Computed values

With DFT (r2SCAN), we obtain for Ca₃Rh₂Be₂Si₄ (space group Immm) a mass per unit volume of 3.90 g cm⁻³, an energy of cohesion of 4.49 eV/atom and a N(E_F) of 0.21 per eV per atom.
Calculations on TmAu₃ (space group C2/m) with DFT (PBE) yield a ΔE_f of -0.7 eV/atom.
With r2SCAN+U+rVV10, we obtain for CoTeO₄ (space group P2₁/c) a largest atom-resolved magnetic moment of 2.61 Bohr magnetons, a saturation magnetization of 0.00 T and an energy change from FM to the most stable non-FM ordering of -13 meV per magnetic atom.
Calculations on CaTi₂Ga₄ (space group I4/mmm) with DFT (r2SCAN) (remark: the magnetic order is undecided) yield a magnetic moment of 0.4 μ_B/atom.
With DFT (r2SCAN), we obtain for ZrTi₂Cr₃Ge₃ (space group Amm2) a largest atom-resolved magnetic moment of 2.55 Bohr magnetons, a saturation magnetization of 0.46 T, an absolute spin polarisation at the Fermi level of 5 % and an energy change from FM to the most stable non-FM ordering of 128 meV per magnetic atom.
With r2SCAN+rVV10, we obtain for CsHgCl₃ (space group I4/mcm) a volume of 30 Å^3/atom. Experiment gives CsHgCl3 (P21/c) a volume of 31.11 Å³/atom (diffraction).
With r2SCAN+rVV10, we obtain for Pb₂HgCl₆ (space group P6̄2m) a mass per unit volume of 6.50 g cm⁻³ and an energy of cohesion of 2.83 eV/atom.
Calculations on pyrite-type PbO2 (space group Pa-3) with DFT (r2SCAN) yield a first-step weight loss due to O₂ release of 4.5 %.
Calculations on PbNbSe₃ (space group Pma2) with DFT (r2SCAN) yield a magnetic moment of 0.0 μ_B/atom.
With r2SCAN+rVV10, we obtain for Zr₃Pt₄Sb₄ (space group I4̄2m) a mass per unit volume of 10.13 g cm⁻³ and an energy of cohesion of 5.86 eV/atom.
Calculations on Ca2Fe2Si2N (space group C2/m) with DFT (r2SCAN) yield a magnetic moment of 0.0 μ_B/atom.
Calculations on LiPd₆B (space group R3̄) with DFT (r2SCAN) yield a shear modulus of 39 GPa and a Young's modulus of 108 GPa.
Calculations on Mg₂CoH₆ (space group Fm3̄m) with DFT (r2SCAN) yield a ΔE_f of -0.2 eV/atom.
With DFT (r2SCAN), we obtain for K4Cu2Fe4O9 (space group C2) a magnetic moment of 0.0 μ_B/atom.
With DFT (r2SCAN), we obtain for Na₂Fe₃O₆ (space group P1̄) a mass per unit volume of 4.12 g cm⁻³, an E_compound − E_competing phases of 56 meV atom⁻¹ and an energy of cohesion of 4.67 eV/atom.
Calculations on WMoO6 (space group Pc) with DFT (r2SCAN) yield a volume of 13 Å^3/atom.
With DFT (r2SCAN), we obtain for NiPCl₇ (space group P6₃) a theoretical minimum direct band gap of 2.11 eV.
Calculations on Ag3SbTe3 (space group R-3) with r2SCAN+rVV10 yield a volume of 27 Å^3/atom.
Calculations on Cs2BeMn2Se4 (space group P42/nnm) (element: Mn) with r2SCAN+U+V yield an average linear-response Hubbard U (r2SCAN) of 5.00 eV and a mean extended Hubbard parameter V for metal–ligand pairs (r2SCAN, linear response) of 0.25 eV.
Calculations on Sc2BeSi2 (space group P4/mbm) with DFT (PBE) yield a theoretical band gap of 0.0 eV.
With DFT (r2SCAN), we obtain for VW₈Os (space group I4/mmm) a ΔE_f of 0.0 eV/atom.
With DFT (r2SCAN), we obtain for calcite-type TiBO3 (space group R-3c) a volume of 9 Å^3/atom. Experiment gives it a volume of 9.42 Å³/atom (diffraction).
With an optimally tuned hybrid (PBE-based), we obtain for PbHfO₄ (space group I4₁/a) a tuned amount of Fock exchange in the short range of 21.6 % and a position variance ⟨r²⟩ − ⟨r⟩² of the tuning Wannier function of 1.45 Å².
With DFT (r2SCAN), we obtain for YAu₅ (space group F4̄3m) a magnetic moment of 0.0 μ_B/atom.